Computed values

Task: estimate the HSE06@PBE result for m-ZrO2 (ε_[010] = +1.5%, uniaxial).
Answer: calculated Eg (direct) 5.677 eV
Experiment gives unstrained ZrO2 (monoclinic, P21/c) a smallest direct gap of 5.3 eV (electron energy loss spectroscopy).

Q: What does HSE06 hybrid DFT give for a sheet of ordered Sn0.5Si0.5S0.5Se1.5?
A: The calculated Eg (direct) is 1.404 eV.

Task: estimate the r2SCAN+rVV10 result for ordered Hf0.75Zr0.25O2 (#25) (+3% (010) biaxial strain, out-of-plane dimension fixed).
Answer: calculated Eg (direct) 4.950 eV

Q: What does HSE06 hybrid DFT give for a sheet of CaCl2 (strained +1.2% along both in-plane axes)?
A: The calculated Eg (direct) is 7.415 eV.